Computed values

Calculations on HfZr6TiN8 [P2/m, monoclinic] ([010] axis strained uniaxially by +3%) with DFT-r2SCAN yield a calculated E_gap of 0.0 eV.

Calculations on HfTaNb2C4 [P-6m2, hexagonal] with SevenNet-0 (machine-learned potential) yield an atomic volume of 14 Å³ per atom.

With modified Tersoff (force field), we obtain for 2H-silicon ([0001] axis strained uniaxially by +0.8%) (remark: without LO-TO splitting) a highest optical phonon frequency at Γ of 616 1/cm. When unstrained Si (4-layer polytype, P63/mmc) is measured, the highest zone-centre phonon is 516 cm⁻¹ (powder, Raman at room temperature).

With PBE+U, we obtain for Li3Ni4SbO8 [C2/m, monoclinic] a magnetic moment of 0.0 μB per atom.

Calculations on Li5HfP3 [C2/c, monoclinic] (biaxial ε∥ = -1.6%, (001) plane) with PBE0@PBE yield a calculated E_gap of 2.4 eV.

Calculations on NaMgLaMoO6 [F-43m] with PET-OMat-S+D3(BJ) (machine-learned potential) yield a bulk modulus B0 of 145 GPa.

With DFT-PBE, we obtain for C3Ge3Si4 [Imm2] an average DOS within approximately ±0.2 eV of the Fermi level of 0.196 states/eV per atom.

With DFT-PBE, we obtain for Pb2TiSnO6 [Pmm2] (-0.5% uniaxial strain along [100]) a length of lattice vector a of 4.003 Å, a lattice constant b of 7.962 Å, a c of 4.366 Å, a theoretical density of 8.078 g/cc, a mean nearest-neighbour distance of 2.058 Å and a shortest Pb–neighbor distance in the first coordination shell of 2.517 Å.